Simulation summary

[DFT (r2SCAN)] LiAs [No. 14]: average volume per atom = 18 Å^3/atom [measured: volume 18.01 Å³/atom (diffraction)]